Calculated properties

Formula & Symmetry & System & Method & Remark & Volume per atom [A^3/atom] & experiment \\
\hline
La-Sc-Pt compound La3ScPt4 & P4/mmm, No. 123 & - & SevenNet-0 (machine-learned potential) & - & 23.0 & - \\
barium copper antimonide BaCuSb & P63/mmc, No. 194 & - & PBEsol & - & 28.1 & - \\
GaS2 & P-1 & - & r2SCAN+D3(BJ) & - & 22.1 & - \\
CsTlF2 & Amm2 & - & optB88-vdW & doubtful: it relaxed to a cell whose proportions differ from the given one's by over 8% & 25.0 & - \\
lead zinc tin telluride Pb2ZnSnTe4 & P2/m, No. 10 & - & SevenNet-l3i5 (machine-learned potential) & - & 31.8 & - \\
Ir3Ru4 & Imm2 & - & r2SCAN & - & 13.8 & - \\
SnGe3SSe3 & Cm, No. 8 & - & r2SCAN & doubtful: it relaxed to a cell whose proportions differ from the given one's by over 8% & 24.4 & - \\
tungsten boride W2B3 & Cmcm, No. 63 & - & MACE-MPA-0 (machine-learned potential) & - & 9.4 & - \\
zinc sulfide ZnS & P3m1, No. 156 & - & SevenNet-0 (machine-learned potential) & - & 20.3 & ZnS (10-layer polytype, P63mc): volume = 19.76 Å³/atom (diffraction) \\
ordered Nb3Ga0.5Al0.5 & P-6m2, No. 187 & - & MACE-MPA-0 (machine-learned potential) & - & 17.4 & - \\
cobalt boride Co2B & I4/mcm, No. 140 & - & PBEsol & - & 8.4 & volume = 8.85 Å³/atom (diffraction) \\
Cu2CdZrTe4 & Aem2 & - & PET-MAD-S 1.6 (machine-learned potential) & - & 30.3 & - \\
Hf-Pd compound HfPd & Pmma, No. 51 & - & OFR2 & - & 17.6 & - \\
Mo-Ru-Co compound MoRuCo2 & I4/mmm, No. 139 & - & PBEsol & - & 12.1 & - \\
niobium cadmium iodide NbCdI4 & C2/m, No. 12 & - & r2SCAN+D3(BJ) & doubtful: the cells may be in different spin or electronic states, so their differences needn't come from the stated change & 33.7 & - \\
molybdenum zinc oxide Mo2ZnO4 & Fd-3m, No. 227 & under uniaxial strain of -0.75% in the [110] direction & r2SCAN & - & 11.1 & - \\
ScSiS3 & P-31m, No. 162 & - & r2SCAN+D3(BJ)+SOC & - & 21.2 & - \\
Ni-Pd-Al compound Ni3Pd2Al & C2/m, No. 12 & - & PET-OMat-S (machine-learned potential) & - & 12.8 & - \\
Sc2Al6AsP3 & Amm2, No. 38 & - & r2SCAN & - & 18.1 & - \\
HfZrTi2Pd4Cu4Ga4 & I-42m, No. 121 & at p = 5 GPa & PBEsol & - & 14.2 & - \\
titanium tantalum germanide TiTa5Ge3 & R3, No. 146 & (0001) biaxial strain, ε = +1.6% & PET-OMat-S (machine-learned potential) & - & 18.5 & - \\
Ga4AlAs3Sb2 & Imm2, No. 44 & at p = 1 GPa & HSE06 & - & 24.8 & - \\
BiAsSe3 & R3m, No. 160 & - & rVV10 & - & 26.9 & - \\
S & I4/mmm & - & optB88-vdW & - & 22.5 & S (Fddd): volume = 25.76 Å³/atom (298 K, diffraction) \\
Cr2S2ClI & Pmm2, No. 25 & - & rev-vdW-DF2 & - & 22.5 & - \\
Ga5AlN2As4 & Cm, No. 8 & under uniaxial strain of +1.5% in the [001] direction & PET-OMAD-S (machine-learned potential) & - & 18.4 & - \\
CsCuZnSe2 & Cmme & - & r2SCAN+D4 & - & 27.1 & - \\
Au-Cu-Bi compound Au4CuBi4 & I-42m, No. 121 & - & PBEsol & - & 23.6 & - \\
V-Ru-Pd compound V8Ru3Pd & P4/mmm, No. 123 & - & PET-OMat-S (machine-learned potential) & - & 13.6 & - \\
Co2Cu3Ni3 & Pm & - & PBEsol & - & 10.7 & - \\
Rh7Ag & Fm-3m & -1.2% biaxial strain in the (001) plane & vdW-DF3-opt2 & - & 14.0 & - \\
Y6As2SbBi3 & C2/m, No. 12 & - & r2SCAN & - & 28.9 & - \\